First-principles data

- P3Sb [Pm]: DFT (LDA) (remark: doubtful) average electron speed at the Fermi level 4.846 10⁵ m/s
- monoclinic Mg2CdIn2SiO8 [Cm], -1.6% (001) biaxial strain: DFT-PBE computed lowest direct band-gap energy E_dir 1.460 eV
- trigonal ZrSiC2 [P3m1], +1.6% biaxial (0001) strain at constant perpendicular cell length: DFT-r2SCAN average distance from each atom to its closest neighbor 2.000 Å, shortest C–neighbor distance in the first coordination shell 1.887 Å, longest C bond length in the first coordination shell 2.223 Å
- chalcopyrite CuAlSe2 [I-42d]: DFT-PBE volume per atom 22.3 Å3/atom; vs experimental value: volume 21.54 Å³/atom (diffraction)